Calculated properties

Compound & Symmetry & System & observed & Functional & V/N [Å³ per atom] \\
\hline
monoclinic In3GaSe3S & Cm, No. 8 & +1.5% axial strain in the [001] direction & - & SevenNet-0+D3(BJ) (machine-learned potential) & 28 \\
rhombohedral K2PbS2O8 & R-3m, No. 166 & - & volume = 14.00 Å³/atom (diffraction) & r²SCAN & 14 \\
β-tin & I41/amd, No. 141 & +1.5% axial strain in the [100] direction & unstrained Sn (I41/amd): volume = 27.05 Å³/atom (diffraction) & MS-B86bl & 27 \\
monoclinic SrCa4CdSe6 & C2/m, No. 12 & - & - & HSE06 & 26 \\
monoclinic Sn3ZnO4 & Pm, No. 6 & - & - & GGA-PBEsol & 19 \\
monoclinic Ti2NbMo5 & C2/m, No. 12 & - & - & r2SCAN+SOC & 16 \\
tetragonal K2TeI4 & I4/mmm, No. 139 & - & - & LDA & 39 \\
trigonal TiSnTaSe6 & P3m1, No. 156 & - & - & r2SCAN+D3(BJ) & 23 \\
orthorhombic Mg5Se3Te2 & Imm2, No. 44 & - & - & HSE06 & 29 \\
tetragonal In4AsPBi2 & I-4, No. 82 & - & - & LAK & 34 \\
rutile hafnium oxide & - & at a pressure of 2.5 GPa & HfO2 (P21/c) at ambient pressure: volume = 11.53 Å³/atom (diffraction) & GGA-PBEsol & 12 \\
tetragonal Ca2Sc2O5 & P4/mmm, No. 123 & - & - & MACE-MPA-0+D3(BJ) (machine-learned potential) & 14 \\
hexagonal lanthanum aluminum germanide & P-6m2, No. 187 & - & LaAlGe (I41md): volume = 23.23 Å³/atom (diffraction) & MS1 & 23 \\
monoclinic BaSrBi2S5 & Cm, No. 8 & - & - & AM05 & 30 \\
tetragonal BaMg2AgZn & I4mm, No. 107 & - & - & HSE06 & 27 \\
cubic Rb2SiH6 & Fm-3m, No. 225 & - & - & AM05 & 15 \\